DFT results

Within r2SCAN, Li21Nb3Rh2Te4 (P4/nmm, #129) (wavelength: 633, thickness: 10) is found to have an average 400–700 nm optical absorption per particle volume for a small spherical nanoparticle in water of 39.0 μm² per μm³, an average 700–1350 nm optical absorption per particle volume for a small spherical nanoparticle in water of 11.7 μm² per μm³ and a mean interband contribution to Im ε between 800 and 2500 nm of 20.9. Within HSE06, on the structure from r2SCAN, of the electrons alone, at long wavelengths, BiTaNF5 (P21/m) is found to have a birefringence at the HSE06 level of 0.527 and a refractive index from the HSE06 hybrid functional of 1.955. Measurements on SrCoO3 (perovskite, Pm-3m) find a density of 5.605 g/cm³ (from unit-cell volume). Within r2SCAN, SrCoO3 (strontium cobaltate) (I4/mmm, #139) is found to have a mass per unit volume of 5.74 g/cm³, an energy above the lowest-energy combination of other phases of 85 meV per atom, an energy of cohesion of 4.96 eV atom⁻¹ and a DOS at the Fermi level of 0.18 per eV per atom. HgGa2Se4 (mercury selenogallate) (C2/m, #12) was studied in a calculation of effective masses (r2SCAN on HSE06+D3's structure, without spin-orbit coupling), where its mean hole effective mass mh* equals 0.49 m0, its electron density-of-states effective mass equals 0.13 m0, its m*e along the lightest axis equals 0.10 m0, its heaviest principal electron mass equals 0.26 m0, its splitting between the lowest and next conduction bands at the conduction band minimum equals 0.13 eV and its hole density-of-states effective mass equals 1.91 m0. LiTaO2F2 (I-4m2, #119) was studied in r2SCAN+rVV10, where its volume per atom equals 11.9 A^3/atom. Within PBE, CsCl-type CaPd is found to have a formation energy per atom of -0.66 eV atom⁻¹. ZrGeTe4 (Cmc2_1, #36) was studied in r2SCAN+D4, where its magnetic moment equals 0.00 μB per atom. Within at 0 K, LDA, BaCaZr2O6 (R3, #146) is found to have a maximum rij^S of 7.05 pm/V, a max. n³r^S of 71.3 pm/V and a highest ratio of constant-strain n³r to relative permittivity along the field of 2.44 pm/V. HoOI (P4/nmm, #129) was studied in r2SCAN, of the electrons alone, at long wavelengths, where its optical anisotropy Δn equals 0.189 and its refractive index n equals 2.102. Within r2SCAN+rVV10, NaSc4Se5 (I4/m) is found to have a formation energy per atom of -1.83 eV atom⁻¹. Co2Ni2BeB4 (Immm, #71) was studied in PBEsol, quasi-harmonic to first order, where its αL (directional mean, 300 K, PBEsol) equals 7.2 10⁻⁶/K, its average αL (PBEsol, 300–1000 K) equals 9.1 10⁻⁶/K, its average Grüneisen parameter at 300 K (PBEsol) equals 1.26 and its (∂P/∂T)_V at 300 K from PBEsol equals 4.70 MPa/K. SrPt (P63/mmc) was studied in PBE, where its formation energy per atom equals -0.81 eV atom⁻¹. Li2ZnIn2 (P4/m) (wavelength: 300, thickness: 10) was studied in r2SCAN, where its color coordinate b* equals 0.00, its chroma equals 0.00, its integrated solar absorptance A_sol of an optically flat surface equals 17 %, its light transmittance τv of a layer of thickness 10 nm under daylight illumination equals 18 %, its hyperbolic window width ΔE equals 0.00 eV and its polarization-dependent reflectance difference (300 nm) equals 4 points. When Nb5Sb4 (I4/m) is measured, the volume is 21.02 Å³/atom (diffraction). Within vdW-DF3-opt2, Nb5Sb4 (I4/m, #87) is found to have a volume per atom of 21.1 A^3/atom. In experiments on GaSe (hexagonal), the density is 5.03 g/cm³ (300 K). gamma′-gallium monoselenide (R-3m, #166) was studied in optB88-vdW, where its mass per unit volume equals 4.83 g/cm³. Within r2SCAN, BaSi (barium monosilicide) (Cmcm, #63) is found to have a magnetic moment of 0.00 μB per atom.